rhombohedral Li2Na2TeSe (space group No. 160) was studied in SevenNet-0 (machine-learned potential), where its softest optical mode frequency at q = 0 (negative if unstable) equals 57.53 cm⁻¹. orthorhombic TaTiO4 (space group No. 65) (at 15 GPa) was studied in LDA, where its DOS near E_F (about ±0.2 eV) equals 0.554 states/eV per atom. tetragonal GeS2 (space group No. 122) was studied in LDA, where its static dielectric constant κ equals 10.0. Within SCAN, orthorhombic PbSiGe6 (space group No. 38) (-1.6% uniaxial strain along [010]) (remark: doubtful: the k-mesh, or the interpolation on it, may be too coarse) is found to have a DOS near E_F (about ±0.2 eV) of 0.061 states/eV per atom. Within PBEsol, orthorhombic WHf2 (space group No. 69) is found to have a volume per atom of 19.1 Å3/atom. hexagonal GaN (space group No. 194) was studied in PBE, where its incompressibility equals 137 GPa. Experiment gives GaN (wurtzite, P63mc) a bulk modulus of 187 GPa (bulk material, high-pressure X-ray diffraction). Within PBE, cubic In (space group No. 225) is found to have a DOS near E_F (about ±0.2 eV) of 0.475 states/eV per atom and an average electron speed at the Fermi level of 13.90 10⁵ m/s. β-PdBi (+1% uniaxial strain along [100]) was studied in PBE, where its volume per atom equals 22.0 Å3/atom. Measurements on unstrained PdBi (Cmc21) find a volume of 20.90 Å³/atom (diffraction). GeSiC2 (space group P3m1) (+2% biaxial strain in the (0001) plane) was studied in r²SCAN, where its E_strain equals 15.01 meV atom⁻¹ and its average of the two in-plane principal stresses (tension taken as positive) equals 10.39 GPa. Within LDA, Ba2GeTe3 (space group P-3m1) (remark: doubtful: it includes the strain energy of another functional's geometry) is found to have an enthalpy of formation of -1.13 eV per atom. Ruddlesden-Popper SnSr2O4 (space group No. 139) was studied in rigid-ion Morse (force field), where its volume per atom equals 15.0 Å3/atom. Within PBE+D3(BJ), orthorhombic ordered Sb2Se1.5Te1.5 (space group No. 31) is found to have a hole conductivity effective mass (directional harmonic mean) of 0.755 m_0. orthorhombic Zr3SrBa2O9 (space group No. 25) was studied in PBE (remark: doubtful), where its hole conductivity effective mass (directional harmonic mean) equals 1.359 m_0. rhombohedral NiBa2B6O12 (space group No. 148) was studied in PBEsol, where its volume per atom equals 11.2 Å3/atom. Within MACE-MPA-0 (machine-learned potential), tetragonal PbSnCs2Cl6 (space group No. 123) is found to have a softest optical mode frequency at q = 0 (negative if unstable) of -84.68 cm⁻¹. A 2D slab of ordered W0.5Mo0.5Te2 (-2% biaxial strain in its plane) was studied in Stillinger-Weber (force field), where its E_strain equals 10.12 meV atom⁻¹ and its average in-plane stress (tensile positive) equals -2.281 N/m. Within MACE-MPA-0 (machine-learned potential), monoclinic W5ZrN6 (space group No. 12) is found to have an enthalpy of formation of -0.31 eV per atom. Within PET-OMat-S (machine-learned potential), cubic Al2Ni (space group No. 225) is found to have a softest optical mode frequency at q = 0 (negative if unstable) of 270.5 cm⁻¹. La2O2Se (space group P-3m1) (+2% uniaxial strain along [0001], other dimensions held) was studied in TPSS, where its hole conductivity effective mass (directional harmonic mean) equals 0.912 m_0. tetragonal SnPb3S4 (space group No. 123) was studied in PBE (remark: doubtful), where its G_Hill equals 27.80 GPa, its E_VRH equals 70.55 GPa, its second-order elastic constant C11 equals 87.13 GPa, its second-order elastic constant C12 equals 53.68 GPa, its second-order elastic constant C13 equals 13.91 GPa and its second-order elastic constant C33 equals 120.5 GPa. A 2D slab of ordered Mo0.5W0.5S2 was studied in r²SCAN, where its calculated band-gap energy equals 1.99 eV. Within GFN1-xTB (tight binding), trigonal MoW3S4Se4 (space group No. 156) is found to have a volume per atom of 18.0 Å3/atom. cubic AlCo (space group No. 198) (+4.5% biaxial strain in the (111) plane) was studied in PBE, where its DOS near E_F (about ±0.2 eV) equals 0.932 states/eV per atom. Within PBE, monoclinic Ni2Pd2GeSi3 (space group No. 6) (remark: doubtful: it includes the strain energy of another functional's geometry) is found to have an enthalpy of formation of -0.42 eV per atom.